Computed values

GeNb3Te6 [Pnma]; r2SCAN+D4; ΔE_f -0.6 eV per atom
FeTbSi [P4/nmm, tetragonal]; r2SCAN (remark: 4f moments left out); magnetic moment per atom 0.0 μB per atom [measured: saturation moment per atom 1.37 μB (PbFCl type)]
LiInO2 [I41/amd]; G0W0@r2SCAN, before the exciton; computed E_g (G0W0, no excitonic correction) 3.92 eV
MgLa2BaO5 [Immm, orthorhombic]; a fit to the RPA's screening (on r2SCAN's bands); range-separation parameter 1.40 Å⁻¹
Al4GeSb2Se [I-42m, tetragonal]; r2SCAN+rVV10; atomic volume 26 Å^3/atom
Ba11Sb10 [Immm, orthorhombic]; r2SCAN+rVV10; incompressibility 32 GPa
Zr5Hg2In [I4/mmm], (116) surface; r2SCAN; WF 3.9 eV
HfGeO4 [I41/a]; r2SCAN; incompressibility 238 GPa [measured: bulk modulus 242 GPa (high-pressure angle-dispersive powder X-ray diffraction)]
ordered Ba0.5Ca0.5O2 [P-1, triclinic]; r2SCAN; incompressibility 82 GPa
PdPr2BaO5 [P4/mbm, tetragonal], neutral V_{O} center; r2SCAN (remark: 4f moments left out); change in total supercell magnetisation on introducing a vacancy 0.00 μ_B
moissanite-6H (carborundum), Cu_{Si} center; the study of a defect (r2SCAN, against HSE06's band edges); defect formation enthalpy at mid-gap E_F under the growth conditions most favourable to the defect 4.66 eV; E_form (lowest-energy defect site, midgap E_F, growth conditions favouring the defect) 4.65 eV
YRh6As4 [P-6m2]; r2SCAN; atomic volume 16 Å^3/atom
Bi3In2Ba2 [C2/m, monoclinic]; r2SCAN+rVV10; incompressibility 30 GPa
Cu7Ni4Li [P-1, triclinic]; r2SCAN; incompressibility 164 GPa
Cu3Al2 [R-3m], (11-20) surface; r2SCAN; WF 4.7 eV
struvite-type RbMgAsO4·6H2O; HSE06+D3; computed bandgap energy 6.3 eV
ordered W0.25Mo0.75 [Fm-3m, cubic], N_{i} center; r2SCAN (remark: sensitive to the k-mesh); interstitial nitrogen binding energy -0.65 eV
Sc2OsAl [P4/mmm]; RPA on RPBE's orbitals, for r2SCAN+rVV10's lowest face; RPA surface energy 1.57 J m⁻²
Pd4Ge [P-1]; r2SCAN; magnetic moment per atom 0.0 μB per atom
spinel zinc aluminum sulfide; r2SCAN; shallow-donor binding energy in the hydrogenic effective-mass approximation 61.0 meV; a_B* of a hydrogen-like donor 11.1 Å; static relative permittivity ε_r screening a point charge 10.6
calcium monoaluminate (CaAl2O4) [Pna2_1, orthorhombic]; r2SCAN; modulus of rigidity (G) 50 GPa; Young modulus 128 GPa
Ga2Sc [P6/mmm, hexagonal]; r2SCAN; ΔE_f -0.6 eV per atom
Mo2IrB2 [Pnnm], (221) surface; r2SCAN; E_ad of O using r²SCAN -1.14 eV; E_ad of N using r²SCAN -1.24 eV; r²SCAN adsorption energy difference ΔE_N* − ΔE_O* -0.102 eV
Bi2CaO6 (0001) [P-31m, trigonal]; r2SCAN (remark: perhaps lowered by a distortion); surface energy per unit area 1.4 J m⁻²
Mg2SrAs2 [P-3m1, trigonal]; HSE06 with spin-orbit coupling where it matters, at 300 K; m*_DOS,h (HSE06) 0.81 m₀
CuZrGe (013) [Pnma, orthorhombic]; r2SCAN; surface energy per unit area 1.8 J m⁻²
vanadium disilicide (VSi2) [Cmcm, orthorhombic]; r2SCAN; highest magnetic moment on any atom 0.73 μ_B; magnetic polarization J 0.00 T; absolute value of the spin polarization at E_F 0.00 %; energy by which FM order is favored over the best competing order -19 meV per magnetic atom
Al2CoMn [I4/mmm, tetragonal]; r2SCAN; weighted surface energy of the Wulff shape 1.804 J m⁻²; Wulff shape flatness 1.02; elongation of the Wulff shape 1; sphericity of the Wulff shape 0.93; E_form (5 nm NP) -0.169 eV per atom
SnHgCu2Te2Se2 [C2, monoclinic], neutral V_{Se} center, under selenium-rich conditions; r2SCAN+rVV10; formation enthalpy 1.7 eV
Ir5Nb (111) [Cmmm, orthorhombic]; r2SCAN; WF 4.8 eV
Gd3Te4 [C2/m, monoclinic]; r2SCAN; magnetic moment per atom 0.0 μB per atom
Nb15Sr24TeO64 [R3m, rhombohedral]; r2SCAN; density 4.72 g/cm³; E_hull (compound itself excluded from the hull) 81 meV per atom; E_coh per atom 6.18 eV per atom